{"formula": "In3PSb2", "sg": "Imm2", "xc": "PBEsol", "cell volume per atom [Å3/atom]": 31.3}
{"formula": "Ti₂GeO₆", "sg": "C2", "xc": "rigid-ion Morse (force field)", "remark": "doubtful", "cell volume per atom [Å3/atom]": 18.5}
{"formula": "ordered Cd₀.₈Zn₀.₂Te", "sg": "Imm2", "xc": "PBE", "cell volume per atom [Å3/atom]": 34.5}
{"formula": "InGaAl₄P₄As₂", "sg": "C2", "xc": "PBEsol", "cell volume per atom [Å3/atom]": 21.9}
{"formula": "Cu2GeSe3", "sg": "Cc", "observed": "volume 21.48 Å³/atom (293 K, diffraction)", "xc": "r2SCAN", "cell volume per atom [Å3/atom]": 21.5}
{"formula": "rhombohedral LaGaO₃", "observed": "volume 11.91 Å³/atom (diffraction)", "xc": "MACE-MPA-0 (machine-learned potential)", "cell volume per atom [Å3/atom]": 12.1}
{"formula": "ordered Hf₀.₅Zr₀.₅O₂", "sg": "P2₁/m", "xc": "SevenNet-l3i5+D3(BJ) (machine-learned potential)", "cell volume per atom [Å3/atom]": 11.3}
{"formula": "Janus SnSSe", "sg": "P3m1", "xc": "LDA", "cell volume per atom [Å3/atom]": 23.0}
{"formula": "La2AlGaO6", "sg": "R-3", "xc": "MACE-MPA-0 (machine-learned potential)", "cell volume per atom [Å3/atom]": 11.6}
{"formula": "Sn3SiO8", "sg": "P2", "xc": "MACE-MPA-0 (machine-learned potential)", "cell volume per atom [Å3/atom]": 11.1}
{"formula": "ordered Ta₀.₅Nb₀.₅N", "sg": "Imm2", "xc": "PBE", "cell volume per atom [Å3/atom]": 10.9}
{"formula": "ordered MgGeAs₁.₅P₀.₅", "sg": "C2", "xc": "PBE", "cell volume per atom [Å3/atom]": 24.8}
{"formula": "Sc₃In₄GaBAl₃N₁₂", "sg": "P3", "xc": "PET-OMat-S (machine-learned potential)", "cell volume per atom [Å3/atom]": 12.9}
{"formula": "Sn₅SiC₆", "sg": "P31m", "xc": "r2SCAN", "cell volume per atom [Å3/atom]": 14.9}
{"formula": "ordered PbS₀.₂₅Se₀.₅Te₀.₂₅", "sg": "Cm", "xc": "rev-vdW-DF2", "cell volume per atom [Å3/atom]": 29.6}
{"formula": "MnPdGe", "sg": "P6̄2m", "observed": "volume 15.17 Å³/atom (diffraction)", "xc": "LDA", "cell volume per atom [Å3/atom]": 13.7}